With PBEsol, we obtain for orthorhombic aluminum gallium nitride AlGa2N3 (Imm2) (remark: without LO-TO splitting) a highest Γ-point phonon frequency of 698 cm-1.
Calculations on Pd5InSn (R3m) with PET-MAD-S 1.6 (machine-learned potential) yield a wavenumber of the lowest-lying optical phonon at the Brillouin zone centre (negative if imaginary) of 39.63 cm-1.
Calculations on hexagonal Cu-Sn compound Cu3Sn (P-6m2) with RPBE yield an enthalpy of formation of 0.3 eV per atom. As measured, Cu3Sn (ε) has a formation enthalpy of -33 kJ/mol (298 K).
Calculations on HfZrGe2O8 (I-4) (-4.5% uniaxial strain along [001]) with HSE06@PBE yield a theoretical lowest direct band-gap energy E_dir of 6.004 eV.
Calculations on NaHSn2O5 (Cm) (on the lattice of NaHZr2O5) with HSEsol yield a theoretical VBM–CBM gap of 1.4 eV.
Calculations on hexagonal potassium thallium indium carbide KTlIn2C2 (P-6m2) with PET-MAD-S 1.6 (machine-learned potential) yield a wavenumber of the lowest-lying optical phonon at the Brillouin zone centre (negative if imaginary) of 33.85 cm-1.
Calculations on DyNiSn4 (Cmmm) with PBE yield a mean atomic volume of 24 Å3/atom.
Calculations on hexagonal Ru-Ir compound RuIr (P-6m2) (ε_biax = -1.2% in the (0001) plane) with TPSS yield an average DOS within approximately ±0.2 eV of the Fermi level of 0.965 states/eV per atom and a Fermi-surface average of v_F of 5.199 10⁵ m/s.
Calculations on rhombohedral lithium niobium sulfide LiNbS3 (R-3) (-0.75% [1-100] uniaxial strain) with PBEsol yield an average transverse strain of 0.210 %.
With PBEsol, we obtain for La4O3Se3 (P2/m) a volumetric mass density of 6.207 g/cc, an average nearest-neighbor distance of 2.570 Å, a lattice parameter along the a axis of 6.832 Å, a b-axis lattice constant of 3.888 Å, a c-axis lattice parameter of 8.584 Å and an angle between the a and c axes of the conventional cell of 99.56 degrees.
With PBE, we obtain for tetragonal LuNaSSe (I41md) an electron band mass of 0.37 m₀.
Calculations on BaSrBi4O12 (P2/m) with PBEsol (remark: doubtful) yield a m_h* (harmonic average over directions) of 4.737 m₀.
Calculations on monoclinic scandium indium aluminum nitride ScIn4Al3N8 (Pm) with r2SCAN yield an electron band mass of 0.21 m₀.
With PBEsol, we obtain for rhombohedral strontium iron zirconium oxide SrFe2ZrO6 (R32) a lattice parameter along the a axis of 5.362 Å, a c-axis lattice parameter of 12.78 Å, a volumetric mass density of 6.050 g/cc and an average nearest-neighbor distance of 1.985 Å.
With PBE+D3(BJ), we obtain for hexagonal In2SeS (P63mc) a wavenumber of the lowest-lying optical phonon at the Brillouin zone centre (negative if imaginary) of 19.75 cm-1.
With PBEsol, we obtain for rhombohedral Bi4TeSe3 (R-3m) (ε_biax = +1% in the (0001) plane) an average DOS within approximately ±0.2 eV of the Fermi level of 0.531 states/eV per atom, a strain energy of 1.529 meV atom⁻¹ and a mean biaxial stress (tension positive) of 0.855 GPa.
Calculations on tetragonal SiO2 (I41/amd) (ε_biax = +4.5% in the (100) plane) with PBEsol yield a wavenumber of the lowest-lying optical phonon at the Brillouin zone centre (negative if imaginary) of 272.4 cm-1 and an orientationally averaged electronic relative permittivity ε_r,∞ of 3.338. In experiments on unstrained SiO2 (amorphous), the electronic permittivity is 2.25.
With LDA, we obtain for hexagonal Na6SbBi (P-6m2) a wavenumber of the lowest-lying optical phonon at the Brillouin zone centre (negative if imaginary) of 39.52 cm-1.
With PBEsol, we obtain for trigonal InGaNSb (P3m1) (ε_biax = -1% in the (0001) plane) a strain perpendicular to the (0001) plane of 0.794 %.
With PBE, we obtain for cubic barium zirconium titanium oxide Ba2ZrTiO6 (Fm-3m) (ε_biax = +1.6% in the (110) plane) a mean atomic volume of 15 Å3/atom.
Calculations on orthorhombic W-Ag compound WAg (Cmmm) (under an applied pressure of 2.5 GPa) with PBEsol yield a mean atomic volume of 16 Å3/atom.
Calculations on rhombohedral CoBi2GeO6 (R3) with PET-OMat-S (machine-learned potential) (remark: without LO-TO splitting) yield a highest Γ-point phonon frequency of 613 cm-1.
Calculations on trigonal CeOTe (P3m1) (ε_biax = +1.6% in the (11-20) plane) with PBE yield a lattice parameter along the a axis of 3.892 Å, a c-axis lattice parameter of 18.07 Å, a volumetric mass density of 6.045 g/cc, an average nearest-neighbor distance of 2.651 Å, a shortest O–neighbor distance in the first coordination shell of 2.274 Å and a longest O–X distance (X = first-shell neighbor) of 2.436 Å.
With revPBE, we obtain for monoclinic magnesium manganese selenide MgMnSe2 (Cm) a highest spin moment of any atom of 4.305 Bohr magnetons.
With r2SCAN, we obtain for tetragonal LaOI (P4/nmm) a theoretical lowest direct band-gap energy E_dir of 4.326 eV. As measured, LaOI (P4/nmm) has a band gap of 4.82 eV (powder, diffuse reflectance).
With PBEsol, we obtain for tetragonal HfGeO4 (P-4m2) an electron band mass of 0.26 m₀.
Calculations on tetragonal titanium vanadium oxide TiVO4 (I-4m2) with MACE-MPA-0 (machine-learned potential) yield an elastic tensor component C11 of 193.2 GPa, an elastic tensor component C12 of 223.7 GPa, an elastic tensor component C13 of 133.6 GPa, an elastic tensor component C33 of 183.8 GPa and an elastic tensor component C44 of 9.92 GPa.
With PBEsol, we obtain for rhombohedral barium manganese oxide Ba3Mn2O8 (R-3m) (+1.5% [0001] uniaxial strain) a net magnetization of 0.3 μB/atom.
With r2SCAN, we obtain for rhombohedral cadmium titanium tin oxide Cd2TiSnO6 (R3) (ε_biax = +1.6% in the (0001) plane) (remark: doubtful) a strain energy of 6.272 meV atom⁻¹.
Calculations on tetragonal titanium tantalum oxide TiTa3O8 (P4/mmm) with PBE (remark: doubtful) yield an enthalpy of formation of -2.5 eV per atom.
With PET-MAD-S 1.6 (machine-learned potential), we obtain for orthorhombic perovskite ScAlO3 (ε_biax = +2.4% in the (001) plane, all other strains zero) a strain energy of 16.34 meV atom⁻¹ and a mean biaxial stress (tension positive) of 11.12 GPa.
With PBEsol, we obtain for hexagonal yttrium manganese cobalt oxide Y2MnCoO6 (P-6m2) (remark: not the ground state) a volumetric mass density of 5.362 g/cc, an average nearest-neighbor distance of 1.955 Å, a lattice parameter along the a axis of 3.507 Å, a c-axis lattice parameter of 11.27 Å and an average Co-site bond length (5 nearest neighbors) of 1.949 Å.